rhombohedral KNa$_{2}$Au$_{3}$BiSb (R3m)
functional: SOGGA
elastic stiffness constant C$_{44}$: 20.47 GPa
polycrystalline Poisson's ratio ν (Hill average): 0.271
v$_{L}$ (polycrystal): 2.557 km s⁻¹
S-wave velocity of the polycrystalline material: 1.434 km s⁻¹
Debye temperature from elastic constants: 161.5 K

rhombohedral SrZnO$_{2}$ (R$\bar{3}$m)
functional: mBJ
electron effective mass m*: 0.37 m0

RuLaBa2O6 (R-3, rhombohedral)
functional: PBE0
remark: not the ground state
maximum site-projected spin moment: 1.892 μB
measured: RuLaBa2O6 (P-1): ordered moment 1.96 μB (powder, for Ru, neutron diffraction)

orthorhombic ScLu$_{2}$TaO$_{7}$ (Cmcm)
functional: DFT (PBEsol)
S-wave velocity of the polycrystalline material: 3.259 km s⁻¹
Debye temperature from elastic constants: 469.9 K

hexagonal Zr$_{5}$CN$_{4}$ (P$\bar{6}$m2), fixed Nb$_{5}$CN$_{4}$ cell
functional: DFT-LDA
density of states N(E) averaged over approximately E$_{F}$ ± 0.2 eV: 0.566 states/eV per atom

GeGaAsS (P3m1)
functional: PET-OMAD-S+D3(BJ) (machine-learned potential)
bulk elastic modulus: 42 GPa

monoclinic K$_{2}$ScSbS$_{4}$ (P2/m)
functional: SevenNet-0+D3(BJ) (machine-learned potential)
ΔH$_{f}$: -1.36 eV atom⁻¹

tetragonal BaSrCuO$_{2}$Se (I4/mmm)
functional: OFR2
volume per atom: 18.5 Å3/atom